Calculated properties

r2SCAN+rVV10 predicts that P-4m2 InGaAs2(001) [zincblende (100)] on P-4m2 Ga2AsP(100) [zincblende (110)] has an interfacial work of separation of 0.857 J m⁻², a shortest film–substrate distance of 2.35 angstrom and an interfacial dipole of -1.02 eV.
r2SCAN+rVV10 with HSE06 band edges gives the Ga2AsP(112) [zincblende (110)]/K2Se(110) heterojunction a barrier height for holes going from Ga2AsP to K2Se of 1.69 eV and a barrier height for electrons going from K2Se to Ga2AsP of 0.493 eV.
r2SCAN+rVV10 with HSE06 band edges predicts that ML ZrS3 in contact with PtTe2 (remark: this method failed a lab check: a barrier's change between two contacts, against spectra) has an n-type Schottky barrier height of 0.144 eV and a p-type Schottky barrier height of 1.88 eV.
r2SCAN+rVV10 with HSE06 band edges gives AuSn(0001) on a SrO(100) substrate (remark: this method failed a lab check: a barrier's change between two metals on one substrate) an n-type Schottky barrier height of 2.50 eV and a p-type Schottky barrier height of 2.27 eV.
PBEsol predicts that the Nb-Sn compound NbSn2 (Fddd) has a cell volume per atom of 21.9 Å³/atom. Experiment gives it a volume of 22.12 Å³/atom (diffraction).
r²SCAN gives Ir3Sn in contact with a-HfO2 (remark: a learned potential made the glass) a Φm,vac (separated metal slab) of 4.58 eV and a work of separation with slabs frozen at the interface geometry of 0.839 J m⁻².
r2SCAN+rVV10 predicts that Pt(111) on Ti3AlC2(0001), lattice match 2 has an interfacial work of separation of 6.19 J m⁻², a shortest film–substrate distance of 2.46 angstrom and a contact potential difference (CPD) of 0.975 eV.
r2SCAN+rVV10 predicts that a bilayer with GaS on top of BiI3 has an interlayer binding energy per unit area of 10.3 meV Å⁻², a d_interlayer of 3.62 angstrom and an interfacial dipole of 0.00623 eV.
HSE06 with spin–orbit coupling gives the CdSe/CdTe0.125Se0.875 heterojunction, strained to CdSe (001) a barrier height for electrons going from CdSe to CdTe0.125Se0.875 of 0.0402 eV, a barrier height for holes going from CdSe to CdTe0.125Se0.875 of -0.196 eV, a calculated bandgap of CdSe of 1.39 eV and a calculated bandgap of CdTe0.125Se0.875 of 1.23 eV.
r2SCAN+rVV10 with HSE06 band edges predicts that Cu(111) on KBr(001) (rock salt structure) has an n-type Schottky barrier height of 2.36 eV.
r2SCAN+rVV10 predicts that Im-3m Cr(110) on P63/mmc MoSe2(0001) has a shortest film–substrate distance of 2.44 angstrom and an interfacial dipole of 0.321 eV.
r2SCAN+rVV10 gives In(101) on LaPd3(111) an interfacial work of separation of 2.17 J m⁻², a shortest film–substrate distance of 2.73 angstrom and a contact potential difference (CPD) of 0.185 eV.